| compound | space group | method | mean atomic volume [Å^3/atom] | experimental value |
|---|---|---|---|---|
| rock-salt CsH | Fm-3m | hybrid DFT (HSE06) | 32.6 | volume = 32.40 Å³/atom (diffraction) |
| rock salt lithium bromide | - | r²SCAN+D3 | 19.9 | volume = 20.81 Å³/atom (diffraction) |